{"compound": "Zn2GeS4", "space_group": "I-4, no. 82", "system": "temperature: 300", "method": "derived from AMSET without the carriers' screening of phonons (r2SCAN's bands fitted to HSE06's, with spin-orbit coupling), and from the phonons' Boltzmann equation (r2SCAN)", "maximum figure of merit zT under electron doping at 300 K based on the computed lattice thermal conductivity": 0.0068}
{"compound": "Ac-Mg compound AcMg", "space_group": "Pm-3m, no. 221", "method": "anisotropic Eliashberg theory in PBEsol, with spin-orbit coupling", "anisotropic Eliashberg T_c with SOC [K]": 1.1}
{"compound": "SrBiSe2F", "space_group": "Pmn21, no. 31", "method": "HSE06", "computed smallest direct gap [eV]": 1.03}
{"compound": "strontium nickel uranium oxide Sr2NiUO6", "space_group": "P21/c, no. 14", "method": "r2SCAN+U", "volume [Å³/atom]": 13.6}
{"compound": "lanthanum iridium oxide La6IrO12", "space_group": "R-3, no. 148", "method": "r²SCAN", "volume [Å³/atom]": 16.0}
{"compound": "scheelite-type NaReO4", "method": "r2SCAN+rVV10", "computed smallest direct gap [eV]": 3.97}
{"compound": "argutite (GeO2)", "method": "HSE06", "magnetic moment per atom [μB per atom]": 0.00}
{"compound": "magnesium aluminum nitride Mg3Al2N4", "space_group": "C2/c, no. 15", "method": "r2SCANh", "optical permittivity ε_opt": 4.32, "lowest Γ-point optical vibrational wavenumber [cm⁻¹]": 152, "highest phonon frequency at Γ with the non-analytical term correction [cm⁻¹]": 883}
{"compound": "CaBeO2", "space_group": "P3121", "method": "Boltzmann equation in the hybrid HSE06", "HSE06 BTE fraction of phonon thermal conductivity arising from intermode tunneling at 300 K [%]": 5.00, "highest-to-lowest directional ratio of lattice thermal conductivity κ_l at 300 K obtained by solving the BTE with HSE06": 1.19, "HSE06-BTE phonon thermal conductivity at 300 K, minimised over all directions [W/m·K]": 8.55, "average phonon linewidth as a percentage of frequency at 300 K from a BTE calculation at the HSE06 level [%]": 1.70, "Tr(κ_ph)/3 at 300 K at the HSE06 level [W/m·K]": 9.1}
{"compound": "thallium tantalum selenide TlTaSe3", "space_group": "Pnma, no. 62", "method": "r2SCAN+rVV10", "ρ_calc [g/cm³]": 8.05, "E_compound − E_competing phases [meV/atom]": -12, "cohesive energy of the solid [eV per atom]": 4.52}
{"compound": "MnFeO3", "space_group": "Ibca", "system": "gap: own, wavelength: 614, thickness: 200", "method": "r2SCAN+U with independent particles and r2SCAN+U's gap, where absorption reaches 1 per μm", "remark": "0.34 eV above the gap", "photon energy at which the absorption coefficient reaches 1 μm⁻¹ [eV]": 1.67}
{"compound": "MgSnAsP", "space_group": "I212121", "method": "r²SCAN", "r2SCAN electron-phonon coupling constant λ at a doping of 0.05 holes per atom": 0.289, "ω_log (r2SCAN, 0.05 holes/atom) [meV]": 12.8, "r2SCAN superconducting transition temperature from anisotropic theory with 0.05 holes per atom [K]": 0.0, "superconducting critical temperature T_c at a hole concentration of 0.05 per atom in r2SCAN [K]": 0.0}
{"compound": "niobium vanadium indium carbide NbVInC", "space_group": "P-3m1, no. 164", "system": "wavelength: 633, thickness: 10", "method": "PBEsol", "average 400–700 nm optical absorption per particle volume for a small spherical nanoparticle in water [μm² per μm³]": 11.3, "average 700–1350 nm optical absorption per particle volume for a small spherical nanoparticle in water [μm² per μm³]": 5.0, "average interband ε_2 from 800 to 2500 nm": 30.2}
{"compound": "bismuth cobalt iron oxide Bi2CoFeO6", "space_group": "P4mm, no. 99", "method": "r2SCAN with the gap of HSE06, with independent particles", "thin-film extinction coefficient (k) at λ = 248 nm": 0.77, "thin-film refractive index (n) at λ = 248 nm": 2.72}
{"compound": "sulvanite-type Cu3TaTe4", "method": "r2SCAN+rVV10", "ρ_calc [g/cm³]": 7.11, "E_compound − E_competing phases [meV/atom]": -72, "cohesive energy of the solid [eV per atom]": 4.11}
{"compound": "stannite Ag2ZnSiS4", "method": "r²SCAN", "formation energy [eV per atom]": -0.58}
{"compound": "lithium niobium sulfide Li3NbS4", "space_group": "P-43m, no. 215", "method": "HSE06", "computed energy gap [eV]": 3.79}
{"compound": "Mg3Ti2O7", "space_group": "Cmc21", "method": "HSE06", "computed energy gap [eV]": 4.62}
{"compound": "potassium tin telluride K3SnTe3", "space_group": "P21/c, no. 14", "method": "r2SCAN+rVV10", "ρ_calc [g/cm³]": 3.71, "E_compound − E_competing phases [meV/atom]": -57, "cohesive energy of the solid [eV per atom]": 2.95, "observed": "K3SnTe3 (monoclinic): density = 3.66 g/cm³ (X-ray density)"}
{"compound": "dysprosium iridium selenide Dy6IrSe5", "space_group": "C2/m, no. 12", "system": "(10-1)-oriented surface", "method": "r²SCAN", "E_surf [J/m^2]": 0.77}
{"compound": "perovskite LaWN3", "method": "r²SCAN", "formation energy [eV per atom]": -1.22}
{"compound": "samarium cobalt silicide SmCo9Si4", "space_group": "I4/mcm, no. 140", "method": "r2SCAN+DMFT at 600 K with a fixed double counting, paramagnetic, from the conductivity under 0.5 eV", "DMFT plasma frequency from the optical conductivity below 0.5 eV [eV]": 4.20}
{"compound": "yttrium gallium oxide Y3GaO6", "space_group": "Cmc21, no. 36", "system": "temperature: 300", "method": "Boltzmann equation in the hybrid HSE06", "average κ_L at 300 K (HSE06, BTE) [W/m·K]": 4.79, "HSE06-BTE phonon thermal conductivity at 300 K, minimised over all directions [W/m·K]": 3.50, "highest-to-lowest directional ratio of lattice thermal conductivity κ_l at 300 K obtained by solving the BTE with HSE06": 1.78, "average phonon linewidth as a percentage of frequency at 300 K from a BTE calculation at the HSE06 level [%]": 2.00, "HSE06 BTE fraction of phonon thermal conductivity arising from intermode tunneling at 300 K [%]": 9.60}
{"compound": "double perovskite Ba2ScTaO6", "method": "DD-r2SCANH with spin-orbit coupling", "computed energy gap [eV]": 5.45, "observed": "band gap = 4.66 eV (powder, diffuse reflectance)"}